First-principles data

Within hybrid DFT (HSE06), Zn2HfGeO6 in C2/m is found to have a net magnetization of 0.00 μB per atom. Within DFT (r2SCAN), Ir2OsO6 in Pnnm is found to have a calculated bandgap of 0.00 eV. Within r2SCAN+rVV10, CoRhZrTe6 in Pm is found to have a crystallographic density Dx of 7.39 g/cm³, an energy above the lowest-energy combination of other phases of 30 meV/atom, a cohesive energy (E_coh) of 4.08 eV/atom and a DOS at EF of 0.31 per eV per atom. Nb3GaGe in Pmc21 was studied in DFT (r2SCAN), where its bulk elastic modulus equals 184 GPa. Within DFT (r2SCAN), CdZn4O5 in Pca21 is found to have a volume per atom of 12.6 Å3/atom. Within DFT (r2SCAN), the CoPd5ZnS2 (114) surface in I-4m2 is found to have a surface energy of 1.04 J/m². Ba2Ni2O5 in I41/amd was studied in hybrid DFT (HSE06), where its calculated bandgap equals 2.82 eV. Nb4Mn2Ge in Cmmm was studied in DFT (r2SCAN), where its maximum atomic magnetic moment μ_max equals 3.03 Bohr magnetons, its saturation magnetisation μ_0M_s equals 0.00 T, its magnitude of the spin polarization at the Fermi level equals 0.00 % and its energy of the lowest non-ferromagnetic order relative to the ferromagnetic state equals -91 meV per magnetic atom. Within DFT (r2SCAN), Cs3RbAu4 in P63/mmc is found to have a formation energy per atom of -0.23 eV/atom. Within DFT (r2SCAN), Li3WO5H in P-1 is found to have a formation energy per atom of -2.09 eV/atom. ZnScNb2N5 in C2/m was studied in DFT (r2SCAN), where its calculated direct band gap equals 1.66 eV. Sr2YMnO5 in Cmcm was studied in r2SCAN+U (remark: the magnetic order is undecided), where its maximum atomic magnetic moment μ_max equals 3.29 Bohr magnetons, its saturation magnetisation μ_0M_s equals 0.34 T and its energy of the lowest non-ferromagnetic order relative to the ferromagnetic state equals 0.0 meV per magnetic atom. Within DFT (r2SCAN), GaTa3N6 in Pna21 is found to have a calculated bandgap of 1.77 eV. MgSe in P-43m was studied in r2SCAN+rVV10, where its crystallographic density Dx equals 3.02 g/cm³, its energy above the lowest-energy combination of other phases equals 182 meV/atom and its cohesive energy (E_coh) equals 3.55 eV/atom. As measured, MgSe (phase not stated) has a density of 4.21 g/cm³ and a cohesive energy of 662 kJ/mol, or 3.43 eV per atom (heats of formation). Within DFT (r2SCAN), LiGa2AsS2 in I-4m2 is found to have a bulk elastic modulus of 54 GPa. NiFe2F8 in C2 was studied in r2SCAN+U, where its crystallographic density Dx equals 3.52 g/cm³ and its energy above the lowest-energy combination of other phases equals 47 meV/atom. Within DFT (r2SCAN), Fe2GaAl in Pmmm is found to have a volume per atom of 13.0 Å3/atom. Within a learned potential, on a structure that the potential relaxed and DFT didn't, BaSi2O5 in P31m is found to have a V_MLIP (MLIP-relaxed geometry, not DFT-relaxed) of 13.56 Å3/atom, an E_f (MLIP energy and geometry, not DFT-relaxed) of -3.240 eV/atom and an energy relative to competing phases from a machine-learning potential, on a geometry optimized with the potential but not with DFT of 90 meV/atom. Experimentally, BaSi2O5 (Pnma) has a volume of 15.05 Å³/atom (diffraction) and a formation enthalpy of -2553 kJ/mol (298 K, calorimetry). Within r2SCAN+rVV10, NiSi2S5 in C2/m is found to have a maximum atomic magnetic moment μ_max of 1.43 Bohr magnetons, a saturation magnetisation μ_0M_s of 0.00 T and an energy of the lowest non-ferromagnetic order relative to the ferromagnetic state of -2 meV per magnetic atom. The (001) surface of LiSrCuGeSe4 in I-4 was studied in r2SCAN+rVV10, where its surface energy equals 0.52 J/m². Tl3PbNi4O14 in R-3m was studied in DFT (r2SCAN), where its maximum atomic magnetic moment μ_max equals 1.79 Bohr magnetons, its saturation magnetisation μ_0M_s equals 0.14 T and its energy of the lowest non-ferromagnetic order relative to the ferromagnetic state equals 6 meV per magnetic atom. CeScCdH7 in P4/nmm was studied in r2SCAN+rVV10, where its volume per atom equals 10.8 Å3/atom. Li2Mg6FeGaO8(CO3)2 in Pc was studied in r2SCAN+U, where its formation energy per atom equals -2.37 eV/atom. Ti4Mn4N in R-3m was studied in DFT (r2SCAN), where its rigidity modulus equals 90 GPa and its E-modulus equals 208 GPa.